compound	space group	system	theory	remark	calculated band gap [eV]	experiment
ZnS	P3m1	-	evGW@r²SCAN	-	3.99	ZnS (zincblende, F-43m): band gap = 3.54 eV (300 K, direct)
rhombohedral In7N2P4As	R3m	-	r²SCAN+rVV10	-	0.00	-
SrCaPb2TeSe3	Pm	-	HSEsol	-	1.92	-
tetragonal HfTiNbAu	P4mm	-	SOGGA11	-	0.00	-
tetragonal aluminum orthoniobate	I-4m2	started as I-4m2	HSE06	-	3.07	-
trigonal CdMg2O3	P3m1	-	EV93	-	1.48	-
rhombohedral Pb4CdSTe4	R-3m	+1.6% biaxial strain in the (0001) plane	GW (G₀W₀@r²SCAN)	-	0.97	-
rhombohedral In2Al2As3Sb	R3m	-	r²SCANh	-	0.40	-
La4Se3SCl4	Pm	+2.4% biaxial strain in the (001) plane, other dimensions held	optB88-vdW	-	1.54	-
RhPt2Zn	Cmmm	-4.5% biaxial strain in the (001) plane, other dimensions held	HSEsol	-	0.00	-
Ag2HgGeS2Te2	Fmm2	on the lattice of Ag2HgSnS2Te2	LDA	-	0.00	-
tetragonal Ti2TaAl5	I4/mmm	-	HSE06	-	0.00	-
delafossite YCuO2	R-3m	-1% biaxial strain in the (11-20) plane	vdW-DF3-opt1	-	2.64	unstrained YCuO2 (phase not stated): optical gap = 3.5 eV
orthorhombic Ga2AlP2N	Imm2	-	PBEsol+D3(BJ)	-	0.52	-
cubic monogermane	I-43m	-	r²SCAN+D3(BJ)	doubtful: two programs disagree under rev-vdW-DF2	6.90	-
orthorhombic Zn3MoN4	Pmn21	-1% biaxial strain in the (001) plane	PBEsol+U	-	2.40	-
ThCr2Si2-type LaCo2P2	I4/mmm	at 2 GPa	r2SCAN	-	0.00	LaCo2P2 (I4/mmm) at ambient pressure: band gap = 0 eV (a metal, no gap)
full-Heusler Co2FeAl	-	+0.75% uniaxial strain along [111]	r2SCAN	-	0.00	-
orthorhombic ScCo2CSi	Fmm2	-	BLYP	-	0.00	-
rhombohedral InAl4P4As	R3m	+1% uniaxial strain along [1-100]	DD-RSH-CAM+SOC	-	1.97	-
rhombohedral Nb2V3Al	R-3m	+1.2% biaxial strain in the (11-20) plane	HSE12s	-	0.00	-
N	Immm	at 6 GPa	vdW-DF3-opt1	-	5.76	N2 (Pa-3): optical gap = 8.5 eV (film, 6 K, VUV absorption)
orthorhombic SnGe7	Pmm2	-	PBEsol	-	0.00	SnGe7 (alloy, Fd-3m): band gap = 0.46 eV (film, 295 K, photoluminescence peak)
rhombohedral LuSc2N	R-3m	-	PBEsol	-	0.00	-
AlN	F-43m	+2% biaxial strain in the (001) plane	optB88-vdW	-	3.25	unstrained AlN (zincblende, F-43m): band gap = 5.34 eV
ZnZrF6	R-3	-	ωB97X	-	13.59	-
triclinic AlPSSe3	P1	-	HSE06	-	2.51	-
tetragonal MgZnS2	I-42d	at 1 GPa	LDA	-	2.59	-
trigonal SrGeTeO6	P312	-	evGW0@r²SCAN	-	6.34	-
monoclinic K4H2ClBr	P2/m	+3% biaxial strain in the (001) plane, other dimensions held	r2SCAN	-	3.98	-
orthorhombic LuPd	Cmcm	-	AM05	-	0.00	-
monoclinic SrMg3SnN4	Cm	-	LDA	-	0.94	-